Calculated properties

At the DFT-PBEsol level, Cu2SnS3 (Cmc21) shows an average volume per atom of 19.5 A^3/atom. As measured, Cu2SnS3 (Cc) has a volume of 20.06 Å³/atom (293 K, diffraction).
At the DFT-r2SCAN level, zircon-type HfSiO4 (+2% biaxial strain in the (001) plane) shows an average volume per atom of 11.1 A^3/atom. Experiment gives unstrained HfSiO4 (I41/amd) a volume of 10.73 Å³/atom (diffraction).